Computed values

Ta2CS (space group No. 38) by PBE → N(E) within ~0.4 eV of E_F 0.340 states/eV per atom
MoTiN (space group No. 43) by optB86b-vdW → N(E) within ~0.4 eV of E_F 0.726 states/eV per atom
W3HfC2 (space group No. 194) by PBE → N(E) within ~0.4 eV of E_F 0.718 states/eV per atom
NbHfC2 (space group No. 47) by PBE → N(E) within ~0.4 eV of E_F 0.300 states/eV per atom, energy per atom referenced to the Pmmn atomic arrangement 9.993 meV per atom
NbHfO4 (space group No. 141) by PBE (remark: doubtful: the average over energy may be far from the value at the Fermi level itself, and can even change the other way) → N(E) within ~0.4 eV of E_F 0.623 states/eV per atom
TaTiSi4 (space group No. 11), (001)-plane biaxial strain: -0.5% by LDA → N(E) within ~0.4 eV of E_F 0.400 states/eV per atom, E(ε) − E(0) 0.707 meV per atom, ⟨σ_∥⟩ (tension positive) -1.467 GPa
V2Ti2S7Se (space group No. 6) by PBE+D3(BJ) → N(E) within ~0.4 eV of E_F 0.432 states/eV per atom, spin polarisation near the Fermi level -12.82 %, maximum site-projected spin moment 0.770 μB
ReMoS3Se (space group No. 6) by PBE+D3(BJ) → N(E) within ~0.4 eV of E_F 0.412 states/eV per atom
VAsBr (space group Cmmm) by PBEsol → N(E) within ~0.4 eV of E_F 0.618 states/eV per atom
VTa3S10 (space group No. 25), at a pressure of 4 GPa by optB88-vdW → N(E) within ~0.4 eV of E_F 0.448 states/eV per atom
NbTaV4Ti2Si8 (space group No. 38) by LDA → N(E) within ~0.4 eV of E_F 0.624 states/eV per atom
MnPtSb (space group No. 119) by AM05 (remark: not the ground state) → N(E) within ~0.4 eV of E_F 0.483 states/eV per atom, maximum site-projected spin moment 4.013 μB [measured: MnPtSb (F-43m): ordered moment 4.02 μB (for Mn, the spin part alone, by x-ray magnetic circular dichroism)]